Calculated properties

PBEsol run on SnWO₅ (space group Pmn2₁), -2.4% strain applied along the [001] axis finished: effective mass of electrons = 0.69 mₑ
PBE run on H-phase Ti₂AlN, biaxially strained by -0.8% in the (0001) plane finished: a-axis length = 2.971 Å, lattice parameter c = 13.71 Å, theoretical density = 4.335 g cm⁻³, mean nearest-neighbour distance = 2.266 Å, shortest N–X distance (X in the first shell) = 2.077 Å, distance from nitrogen to the furthest atom in its first coordination sphere = 2.077 Å [experiment: unstrained Ti2AlN (H phase, P63/mmc): a = 2.989, c = 13.614 Å (298 K); unstrained Ti2AlN (hexagonal H phase, P63/mmc): density 4.31 g/cm³ (298 K, calculated from lattice parameters)]
PBEsol run on hexagonal CrSi₂ finished: mean atomic volume = 11.7 A^3/atom [experiment: volume 12.02 Å³/atom (diffraction)]
vdW-DF-cx run on PdTiMoSe₆, sheet, strained -1.2% along both in-plane axes (remark: doubtful) finished: average DOS within approximately ±0.2 eV of the Fermi level = 0.180 states/eV per atom
LDA run on MgZn3O4 (space group Pm) (remark: doubtful: it includes the strain energy of another functional's geometry) finished: formation energy from the elements = -1.97 eV atom⁻¹
LAK run on L11 NiCu (remark: doubtful) finished: magnetization M = 0.28 μB/atom
LDA run on ScGa₂AlO₆ (space group Cm) finished: formation energy from the elements = -2.89 eV atom⁻¹
r2SCAN+rVV10 run on ZnCl₂, sheet, same cell size and shape as NiCl₂ finished: CBM depth below vacuum = 2.70 eV
PET-OMat-S (machine-learned potential) run on Zr3Ag3Hg2 (space group Pmm2) finished: mean atomic volume = 20.6 A^3/atom
HSE06@PBE run on LaLuO₃ (space group R3̄c), pressurized to 16 GPa finished: calculated minimum direct band gap = 6.440 eV [experiment: LaLuO3 (perovskite, Pnma) at ambient pressure: optical gap 5.6 eV]
PBEsol run on Mn₂Co₄TlGa (space group R3̄m) finished: average DOS within approximately ±0.2 eV of the Fermi level = 0.786 states/eV per atom, electron spin polarization in an energy window around EF = 38.08 %, maximum spin magnetic moment on a single atom = 2.885 Bohr magnetons
r²SCAN run on Pb₃CrO₄F (space group I4/mcm) finished: maximum spin magnetic moment on a single atom = 2.730 Bohr magnetons